First-principles data

MACE-MPA-0 (machine-learned potential) gives TiRu₆Si₅ (Cmmm) ([010] axis strained uniaxially by +1%) a volume of 12.9 Å³/atom. r2SCAN predicts that Lu₄CuIn₃ (P4/mmm) (under biaxial strain of +0.8% in the (001) plane) has a volume of 23.5 Å³/atom. rVV10 gives C10H6Cl2N2S2 (P-1) a lowest optical phonon at the zone centre (negative if imaginary) of 52.18 cm⁻¹. r2SCAN gives TaCuSi (P6₃/mmc) a volume of 14.1 Å³/atom. PBEsol predicts that Hf₂Mn₃Ir (R3̄m) (FM configuration) has a lattice constant a of 4.820 Å, a lattice constant c of 12.73 Å, a density of 13.89 g/cm³ and a mean distance to the nearest neighbour of 2.576 Å. r2SCAN-L gives TaNb₂MoC₄ (Cm) a density of states within about 0.2 eV of the Fermi level of 0.283 states/eV per atom. r2SCAN gives MgIr₂CoC (P4/mmm) a volume of 12.7 Å³/atom. r2SCAN gives Mo₅Fe (C2/m) a mean distance from the Fe site to its 8 nearest neighbours of 2.698 Å. LDA gives MgPd₃ (Pmmn) (at p = 12 GPa) a theoretical band gap of 0.00 eV. EAM (force field) predicts that CoNi₄Fe₃ (I4/mmm) has a volume of 11.2 Å³/atom. RS-DDH gives C₂H₄O₂SSe (Pc) (at p = 6 GPa) a theoretical smallest direct gap of 5.114 eV. r2SCAN predicts that CePtPO (P4/nmm) has a reflectance at 589 nm of 32.77 %, a refractive index at 589 nm of 1.200, an extinction coefficient at 589 nm of 1.516, a refractive index at 193 nm of 2.067 and an extinction coefficient at 193 nm of 1.528. r2SCAN gives ordered Ba₀.₅Sr₀.₅TlI₃ (R3) a formation energy of -1.63 eV/atom. r2SCAN gives SrPdFeAs₂ (F222) ([001] axis strained uniaxially by +0.8%) a volume of 20.3 Å³/atom. OFR2 gives Li2PbCrO4 (I-42m) a volume of 11.9 Å³/atom. r2SCAN predicts that CdZn7O8 (P3m1) (-1% biaxial strain in the (11-20) plane) has a theoretical smallest direct gap of 0.538 eV. HSE06+D3 gives CH₆N₄O₄ (P2₁/c) (at p = 6 GPa) a theoretical smallest direct gap of 3.306 eV. LDA predicts that C₃₄H₅₄Se₂ (P1̄) has a hole mass (harmonic mean over directions) of 3.345 m_e. In the lab, Cs2CeCl6 (P-3m1) shows a volume of 32.48 Å³/atom (diffraction). PBEsol+U gives Cs₂CeCl₆ (cesium hexachlorocerate(IV)) (Fm3̄m) a volume of 32.5 Å³/atom. HSE12s predicts that TaN (P-62m) (remark: doubtful: the average over energy may be far from the value at the Fermi level itself, and can even change the other way) has a density of states within about 0.2 eV of the Fermi level of 0.070 states/eV per atom. HSE06 gives Nb3GaC2 (P63/mmc) a volume of 13.2 Å³/atom. As measured, MoO3 (orthorhombic alpha-MoO3, Pnma) has a smallest direct gap of 3.2 eV (nanostructure, diffuse reflectance spectroscopy). PBEsol predicts that epsilon-molybdenum trioxide ([100] axis strained uniaxially by +3%) has a theoretical smallest direct gap of 3.016 eV. HSE06 gives Au₂ZnGa₃ (P4₂/mcm) (remark: doubtful: it includes the strain energy of another functional's geometry) an energy relative to the Pn-3m order of 8.340 meV/atom. r2SCAN gives FeNi₂Ge (Fm3̄m) a magnetic moment of 0.88 μB/atom. HISS gives NaCaTlSn (F-43m) a theoretical smallest direct gap of 0.544 eV. HSE06 predicts that SnGeO₃ (Cmcm) has a density of 6.030 g/cm³, a mean distance to the nearest neighbour of 1.982 Å, a lattice constant a of 2.907 Å, a lattice constant b of 12.06 Å, a lattice constant c of 7.523 Å and a mean distance from the Sn site to its 8 nearest neighbours of 2.665 Å. r2SCAN predicts that Y₂FeC₂ (C2/m) (under biaxial strain of -3% in the (001) plane) has a density of states within about 0.2 eV of the Fermi level of 0.547 states/eV per atom, a spin polarisation near the Fermi level of -14.25 % and a largest spin moment on one atom of 1.324 μB. PET-OMat-S (machine-learned potential) predicts that Ti₂RhAl₅ (C2/m) has a bulk modulus of 121 GPa. r2SCANh gives Al₈N₂AsP₃Sb₂ (C2) (fixed Ga₈N₂AsP₃Sb₂ cell) a theoretical band gap of 1.63 eV. HSE06 predicts that ordered Sr₀.₅Ca₀.₅O (R3̄m) (under biaxial strain of +2% in the (0001) plane) has a theoretical smallest direct gap of 5.183 eV, a hole mass (harmonic mean over directions) of 0.906 m_e, an energy relative to the unstrained cell of 7.830 meV/atom and a mean in-plane stress, positive in tension of 4.077 GPa. TPSSh gives Ca₅Bi₂O₂ (P4/mmm) a theoretical smallest direct gap of 1.268 eV. Experimentally, Pt (Fm-3m) has a volume of 15.09 Å³/atom (diffraction). HSE06 gives Pt (R-3m) a volume of 15.2 Å³/atom.